First-principles data

Task: estimate the rVV10 result for TiSnSe4 (space group Pmn21).
Answer: cell length a 3.724 Å, b 6.750 Å, c lattice constant 12.03 Å, mass density 5.297 g/cm³, mean nearest-neighbour distance 2.632 Å and mean interlayer distance 6.017 Å

Task: estimate the r²SCAN result for the (001) ST12 germanium surface (slab thickness 5.4 Å, H-passivated).
Answer: ionization potential (IP) 5.40 eV

Q: What does GGA-PBEsol give for Sn$_\text{Si}^{0}$ in Sn$_{2}$SiGeC$_{4}$ (space group P$\bar{4}$m2, no. 115) (32-atom supercell, referenced to the pure elements)?
A: The defect formation enthalpy ΔH$_{f}$ is 1.83 eV.

Task: estimate the PBE+D3(BJ) result for a freestanding sheet of VSnS$_{4}$ (space group P2/m, no. 10) (2L).
Answer: electron work function 5.99 eV

Task: estimate the GGA-PBEsol result for CaMgSi (space group Pnma).
Answer: cell length a 7.386 Å, b 4.404 Å and c lattice constant 8.235 Å
Experimentally, it has a = 7.476, b = 4.426, c = 8.301 Å (powder XRD, on the paper's own axes).

Q: What does PET-MAD-S 1.6+D3(BJ) (machine-learned potential) give for Ru$_{2}$GaP (space group P2$_{1}$, no. 4)?
A: The bulk modulus K is 166 GPa.

Q: What does GLLB-SC give for the (010) CdHgZnTe$_{3}$ surface (space group Imm2, no. 44) (9.0 Å thin film)?
A: The calculated bandgap is 2.02 eV.

Task: estimate the LDA result for a sheet of alpha-PbO (space group P4/nmm) (1 layer).
Answer: ionization potential (IP) 4.93 eV

Task: estimate the GGA-PBE result for a film, in (001) orientation, of lithium iodide (LiI) (t ≈ 15 Å, outermost Li atoms replaced with Cu).
Answer: ionization potential (IP) 4.30 eV

Task: estimate the GGA-PBEsol result for a (010)-oriented surface of platinum digermanide (PtGe$_{2}$) (space group Pnnm, no. 58) (9.3 Å thin film).
Answer: electron work function 4.72 eV

Task: estimate the rev-vdW-DF2 result for Bi$_\text{Te}$ (next to 3 Mo) in ordered W$_{0.5}$Mo$_{0.5}$Te$_{2}$ (space group P$\bar{6}$m2, no. 187) (dopant: Bi, 6.25%).
Answer: cell length a 3.532 Å, c lattice constant 14.07 Å, doped-site bond distance d$_{avg}$, averaged over the 3 nearest neighbours 2.878 Å and per-atom volume change ΔV/V$_{0}$ -0.342 %

Q: What does GGA-PBE give for V$_\text{Al}^{0}$ (next to 9 Al and 3 Mo) in MoAl$_{5}$ (space group P$\bar{1}$, no. 2) (Mo-rich limit, 36-atom supercell)?
A: The defect formation enthalpy ΔH$_{f}$ is 0.88 eV.